Simulation summary

We ran AM05 on In2AlGaSb3As in Amm2 and found that its formation energy is -0.12 eV/atom.

We ran DFT-PBE on NbRb3O8 in #121 and found that its formation energy is -1.43 eV/atom.

We ran PET-OMat-S (machine-learned potential) on AlGaIn2P2As2 in #8 and found that its formation energy is -0.32 eV/atom.

When ZrSSe in #156 is calculated with PBE+D3(BJ), the formation energy is -1.52 eV/atom.

When CdPbSSe in #156 is calculated with DFT (LDA) (remark: doubtful: it includes the strain energy of another functional's geometry), the formation energy is -0.42 eV/atom.

When In2GaAlS6 in P-6m2 is calculated with SCAN (remark: doubtful: it includes the strain energy of another functional's geometry), the formation energy is -0.77 eV/atom.

When Mo3Sb2 in #166 is calculated with MACE-MPA-0 (machine-learned potential), the formation energy is 0.16 eV/atom.

When Al3As2Sb in #44 is calculated with DFT-PBEsol, the formation energy is -0.31 eV/atom.

We ran PET-OMat-S (machine-learned potential) on AlInPSb in #160 and found that its formation energy is -0.23 eV/atom.

When GeSb2Se2Te2 in Imm2 is calculated with DFT (LDA), the formation energy is -0.07 eV/atom.

We ran DFT (LDA) on MoRu2Al in Fm-3m and found that its formation energy is -0.30 eV/atom.

We ran DFT-PBEsol on Co2CuNb in #123 and found that its formation energy is -0.12 eV/atom.

We ran DFT-PBE on β-silicon nitride in #176 (remark: doubtful) and found that its formation energy is -1.01 eV/atom. As measured, it has a formation enthalpy of -828 kJ/mol (powder, 298.15 K, fluorine combustion calorimetry).

We ran DFT-PBE on Fe3Nb2TaSi3 in #46 and found that its formation energy is -0.58 eV/atom.

When Cu2ThGe2 in #129 is calculated with PET-MAD-S 1.6 (machine-learned potential), the formation energy is -0.50 eV/atom.

When SnPbCO in #156 is calculated with rev-vdW-DF2, the formation energy is 0.01 eV/atom.

We ran DFT-r2SCAN on Ge2InGaTe5 in #156 (remark: doubtful: it includes the strain energy of another functional's geometry) and found that its formation energy is -0.16 eV/atom.

When PtCoNi2Ge2Si2 in Pm is calculated with PET-OMat-S (machine-learned potential), the formation energy is -0.40 eV/atom.

We ran PW91 on Pt4AgZnIn2 in P4/mmm (remark: doubtful: it includes the strain energy of another functional's geometry) and found that its formation energy is -0.33 eV/atom.

When KFeF4 in Cmcm is calculated with PBE+U, the formation energy is -2.87 eV/atom.

When Pb2Si3C3Sn2 in #160 is calculated with rVV10 (remark: doubtful: it includes the strain energy of another functional's geometry), the formation energy is 0.42 eV/atom.

We ran PBE+D3(BJ) on ZrHf4Se9Te in #156 and found that its formation energy is -1.29 eV/atom.

When Co3PdGeSi in #51 is calculated with DFT-PBE, the formation energy is -0.22 eV/atom.

We ran DFT-PBE on GaSr2PN4 in #99 (remark: doubtful: it includes the strain energy of another functional's geometry) and found that its formation energy is -0.67 eV/atom.

We ran LAK on SnPbAs2 in #122 (remark: doubtful: it includes the strain energy of another functional's geometry) and found that its formation energy is 0.11 eV/atom.

When NaS in Pm-3m is calculated with WC, the formation energy is -0.63 eV/atom. In experiments on NaS (P-62m), the formation enthalpy is -48.1 kcal/mol (298 K).

When AlGa3Na in #191 is calculated with DFT-PBE, the formation energy is -0.02 eV/atom.

We ran DFT-r2SCAN on GaSc3Ge in #221 and found that its formation energy is -0.25 eV/atom.

We ran DFT-r2SCAN on LiAlO2 (lithium aluminate) in #166 (remark: doubtful: it includes the strain energy of another functional's geometry) and found that its formation energy is -2.68 eV/atom. In the lab, LiAlO2 (P41212) shows a formation enthalpy of -1190 kJ/mol, or -3.08 eV/atom (298 K, Kubaschewski's thermochemical tables).

When Ga3AlPAs3 in #6 is calculated with PBE+D3(BJ) (remark: doubtful: it includes the strain energy of another functional's geometry), the formation energy is -0.35 eV/atom.

When CrNaTeS4 in #10 is calculated with DFT-PBE, the formation energy is -0.52 eV/atom.

When FeZnO2 in #123 is calculated with rev-vdW-DF2, the formation energy is -1.02 eV/atom.